Simulation summary

[LDA] Ge2Al2Te5 in P-3m1 (remark: doubtful): density of states within about 0.2 eV of the Fermi energy = 0.146 states/eV per atom
[PBE] Au-Ni-Sn compound AuNiSn2 in P-6m2, ε_biax = -2.4% in the (0001) plane: density of states within about 0.2 eV of the Fermi energy = 0.392 states/eV per atom, energy relative to the unstrained structure = 10.70 meV per atom, avg. in-plane stress (+ = tension) = -3.493 GPa
[optB86b-vdW] TaNb4N5 in C2/m: density of states within about 0.2 eV of the Fermi energy = 0.403 states/eV per atom
[PBE] tetrairon nitride in P-43m: density of states within about 0.2 eV of the Fermi energy = 1.228 states/eV per atom, spin polarization near the Fermi level = -44.49 %, highest spin moment of any atom = 2.186 μB [measured: Fe4N (fcc, Pm-3m): ordered moment 2.98 μB (for Fe, 300 K, one of two Fe sublattices)]
[rev-vdW-DF2] GeSnC2 in R3m: density of states within about 0.2 eV of the Fermi energy = 0.216 states/eV per atom, mean magnitude of the group velocity on the Fermi surface = 4.225 10⁵ m/s
[r2SCAN] Ti3NiSi4 in Pmm2, at 8 GPa: density of states within about 0.2 eV of the Fermi energy = 0.512 states/eV per atom
[PBE] Mn2Ir3Cu3 in P-4m2, at 15 GPa: density of states within about 0.2 eV of the Fermi energy = 0.675 states/eV per atom, spin polarization near the Fermi level = 35.51 %, highest spin moment of any atom = 2.896 μB
[PBE+D3] Ag-Au-Cu-Sn compound Ag3AuCu2Sn2 in Amm2: density of states within about 0.2 eV of the Fermi energy = 0.269 states/eV per atom
[PBEsol] rhombohedral antimony, ε_biax = +2% in the (0001) plane (remark: doubtful): density of states within about 0.2 eV of the Fermi energy = 0.070 states/eV per atom
[PBE] magnesium copper oxide (MgCuO2) in P4/nmm, in the MgSnO2 lattice (remark: doubtful): density of states within about 0.2 eV of the Fermi energy = 0.299 states/eV per atom
[PBE] Be-Sn compound Be3Sn in P-6m2: density of states within about 0.2 eV of the Fermi energy = 0.455 states/eV per atom, mean magnitude of the group velocity on the Fermi surface = 7.407 10⁵ m/s
[PBE] zirconium titanium silicide (ZrTiSi2) in Pmn2_1, [100] axis strained uniaxially by -3%: density of states within about 0.2 eV of the Fermi energy = 0.320 states/eV per atom, energy relative to the unstrained structure = 9.097 meV per atom, σ_uniaxial (tensile > 0) = -5.864 GPa
[PBEsol] W-Mo compound W4Mo in R-3m, ε_biax = -1% in the (0001) plane: density of states within about 0.2 eV of the Fermi energy = 0.459 states/eV per atom, energy relative to the unstrained structure = 5.495 meV per atom, avg. in-plane stress (+ = tension) = -5.639 GPa
[LDA (VWN)] rhenium nitride (Re2N) in P6_3/mmc: density of states within about 0.2 eV of the Fermi energy = 0.381 states/eV per atom
[PBE] Zr-Ta compound ZrTa in Cmmm: density of states within about 0.2 eV of the Fermi energy = 1.646 states/eV per atom, mean magnitude of the group velocity on the Fermi surface = 4.241 10⁵ m/s
[vdW-DF-cx] Lu-Pt-Cd compound LuPtCd2 in P4/mmm, in the LuPtIn2 lattice: density of states within about 0.2 eV of the Fermi energy = 0.579 states/eV per atom, mean magnitude of the group velocity on the Fermi surface = 5.984 10⁵ m/s
[PBEsol] RuCuAl2 in Cmme, +2.4% uniaxial strain along [100]: density of states within about 0.2 eV of the Fermi energy = 0.515 states/eV per atom, energy relative to the unstrained structure = 7.031 meV per atom, σ_uniaxial (tensile > 0) = 6.790 GPa
[WC] δ-tantalum nitride in Fm-3m: density of states within about 0.2 eV of the Fermi energy = 0.426 states/eV per atom
[revTPSS] zirconium titanium nitride (ZrTiN2) in P4/mmm: density of states within about 0.2 eV of the Fermi energy = 0.396 states/eV per atom, mean magnitude of the group velocity on the Fermi surface = 7.608 10⁵ m/s
[PBEsol] La3Ni2B2N3 in I4/mmm: density of states within about 0.2 eV of the Fermi energy = 0.374 states/eV per atom
[r2SCAN+SOC] Zr3CN in R-3, [0001] axis strained by +1.6%, remaining dimensions unchanged: density of states within about 0.2 eV of the Fermi energy = 0.683 states/eV per atom
[r2SCAN+D3(BJ)] SrTl in Pm-3m: density of states within about 0.2 eV of the Fermi energy = 0.511 states/eV per atom, mean magnitude of the group velocity on the Fermi surface = 8.826 10⁵ m/s
[PBE] dihafnium sulfide in P6_3/mmc, under 12 GPa pressure (remark: doubtful: the average over energy may be far from the value at the Fermi level itself, and can even change the other way): density of states within about 0.2 eV of the Fermi energy = 0.399 states/eV per atom
[WC] orthorhombic copper germanium selenide in Imm2: density of states within about 0.2 eV of the Fermi energy = 0.153 states/eV per atom
[rSCAN] NbRh in P4/mmm: density of states within about 0.2 eV of the Fermi energy = 0.799 states/eV per atom, mean magnitude of the group velocity on the Fermi surface = 6.250 10⁵ m/s
[PBEsol] PdAuSn8 in C222, -1.6% uniaxial strain along [010]: density of states within about 0.2 eV of the Fermi energy = 0.373 states/eV per atom, energy relative to the unstrained structure = 1.328 meV per atom, σ_uniaxial (tensile > 0) = -1.096 GPa
[PBE] β-tin in I4_1/amd, [110] axis strained uniaxially by -2.4%: density of states within about 0.2 eV of the Fermi energy = 0.499 states/eV per atom, mean magnitude of the group velocity on the Fermi surface = 12.36 10⁵ m/s, energy relative to the unstrained structure = 3.070 meV per atom, σ_uniaxial (tensile > 0) = -1.578 GPa
[PBE] strontium nickel oxide (Sr3Ni2O5) in Immm, ε_biax = +2.4% in the (100) plane: density of states within about 0.2 eV of the Fermi energy = 0.534 states/eV per atom, spin polarization near the Fermi level = -63.16 %, highest spin moment of any atom = 0.349 μB, energy relative to the unstrained structure = 11.98 meV per atom, avg. in-plane stress (+ = tension) = 5.463 GPa
[rVV10] Cu2Bi2PNCl2 in R3m, at 1.5 GPa: density of states within about 0.2 eV of the Fermi energy = 0.654 states/eV per atom
[PBE] cubic Laves phase NbCo2, ε_biax = -3% in the (001) plane: density of states within about 0.2 eV of the Fermi energy = 1.573 states/eV per atom, highest spin moment of any atom = 0.003 μB, avg. in-plane stress (+ = tension) = -12.39 GPa
[r2SCAN] Heusler MnCo2Ge, under 8 GPa pressure: density of states within about 0.2 eV of the Fermi energy = 0.284 states/eV per atom, mean magnitude of the group velocity on the Fermi surface = 5.786 10⁵ m/s, spin polarization near the Fermi level = 89.49 %, highest spin moment of any atom = 3.181 μB [measured: MnCo2Ge (Fm-3m) at ambient pressure: ordered moment 3.25 μB (for Mn, XMCD)]
[LDA] niobium molybdenum oxide (NbMoO4) in Cmmm, in the NbTiO4 lattice: density of states within about 0.2 eV of the Fermi energy = 0.754 states/eV per atom, spin polarization near the Fermi level = 4.35 %, highest spin moment of any atom = 0.202 μB